DFT results

* orthorhombic GeSi5 in C222, under biaxial strain of +3% in the (001) plane, other dimensions fixed: DFT (r2SCAN) mean electron effective mass 0.27 m_e
* rhombohedral LiLuS2 in R-3m, -4.5% (0001) biaxial strain: SCAN mean electron effective mass 0.41 m_e
* montroydite (HgO), -2.4% (010) biaxial strain: HSE06+D3 mean electron effective mass 0.97 m_e
* calcite-type BInO3, ε_[1-100] = +2%, uniaxial: DFT-PBEsol mean electron effective mass 0.43 m_e
* rhombohedral ordered K0.5Na0.5SrCl3 in R3, -0.8% (10-10) biaxial strain: DFT-PBEsol mean electron effective mass 0.43 m_e
* triclinic OSe3Te in P1, under an applied pressure of 2 GPa: DFT-PBEsol mean electron effective mass 0.52 m_e
* trigonal BrRhTe in P3m1: vdW-DF mean electron effective mass 1.06 m_e
* trigonal CdPbS3Sn in P3m1: DFT-PBEsol (remark: doubtful) mean electron effective mass 0.26 m_e
* orthorhombic Ca2O4Sn in Pbam, +3% (010) biaxial strain: PBEsol+D3(BJ) mean electron effective mass 0.35 m_e
* scheelite-type LuO4V in I41/a, +1.6% (001) biaxial strain: DFT-PBEsol mean electron effective mass 2.10 m_e
* Ga4Al3As7 in R3: DFT-PBEsol mean electron effective mass 0.07 m_e
* triclinic CaGa2P4Sr2 in P1, ε_[100] = +0.5%, uniaxial: DFT (r2SCAN) mean electron effective mass 0.43 m_e
* orthorhombic Ag2BiK3NaSb in Imm2: DFT-PBEsol mean electron effective mass 0.24 m_e
* rhombohedral Al3GaIn3P7 in R3m: DFT-PBEsol (remark: doubtful) mean electron effective mass 0.14 m_e
* orthorhombic Al5As5InN in Pmm2: mTASK mean electron effective mass 0.31 m_e
* tetragonal Cl4I2K2Se in I4/mmm: DFT (r2SCAN) mean electron effective mass 0.40 m_e
* tetragonal AtBi3O4 in P4/mmm: DFT-PBEsol mean electron effective mass 0.15 m_e
* monoclinic Br4C in C2/c, under an applied pressure of 2 GPa: rVV10 mean electron effective mass 1.84 m_e
* monoclinic CdO4PbZn in P2/m: HLE16 mean electron effective mass 0.20 m_e
* CsHgNO3Cl2 in P63/mmc: DFT-PBEsol mean electron effective mass 1.01 m_e
* monoclinic O2SnZn in P21/m: DFT (LDA) mean electron effective mass 0.36 m_e
* monoclinic GeIn2S4 in C2/m: DFT (r2SCAN) mean electron effective mass 0.25 m_e
* C10H10Cl2HgN6O2 in P-1: r2SCAN+rVV10 (remark: doubtful) mean electron effective mass 5.59 m_e
* tetradymite-type Bi2Se2Te, ε_[0001] = +3.6%, uniaxial: rVV10 mean electron effective mass 0.11 m_e
* 2H-SZn, shear strain of +3.6% between the [1-100] and [11-20] directions: r2SCAN+D3(BJ) mean electron effective mass 0.20 m_e; vs experiment: unstrained SZn (P63mc): electron mass = 0.28 m_e (experimental value quoted from Madelung's 1992 compilation)
* rhombohedral C6H12N3OP in R3m, under an applied pressure of 4 GPa: HSE06+D3 mean electron effective mass 0.90 m_e
* SrLa2SnO6 in R3, +2% biaxial strain in the (0001) plane: DFT (r2SCAN) mean electron effective mass 0.56 m_e
* K2NiF4-type Ca2GeO4 in I4/mmm, +1.5% biaxial strain in the (100) plane, other dimensions held: PBEsol+D3 mean electron effective mass 0.40 m_e
* cubic O6Sr3W in Fm-3m, in the unit cell of Ba3WO6: DFT (r2SCAN) mean electron effective mass 0.85 m_e
* monoclinic C12H16CdN2S8 in C2/m, +1.6% (010) biaxial strain: HSE06+D3(BJ) mean electron effective mass 1.75 m_e
* orthorhombic BaGeNa2SSe3 in Cmm2: DFT (r2SCAN) mean electron effective mass 0.49 m_e
* trigonal Na2Se2Sr in P-3m1, -2% (11-20) biaxial strain: DFT-PBEsol mean electron effective mass 0.22 m_e